Calculated properties

We ran PBEsol on the (110) surface plane of RuSbAs in P2<sub>1</sub>/c (12.4 Å slab) and found that its theoretical energy band gap is 0.00 eV.

We ran HSE06 on the (010) surface plane of SnO in P2<sub>1</sub>2<sub>1</sub>2<sub>1</sub> (10.9 Å slab) and found that its theoretical energy band gap is 1.88 eV. When bulk SnO (P4/nmm) is measured, the band gap is 0.7 eV.

When the (110) surface plane of AlZnPtRu in F-43m (8.5 Å slab) is calculated with r²SCAN+SOC, the theoretical energy band gap is 0.00 eV.

We ran WC on Ga4AlSb5 in I-4 and found that its theoretical energy band gap is 0.34 eV. When Al0.2Ga0.8Sb (alloy, F-43m) is measured, the band gap is 0.94 eV (300 K, cast ingot, p-type 8.6e17 to 2.8e18 cm-3, optical).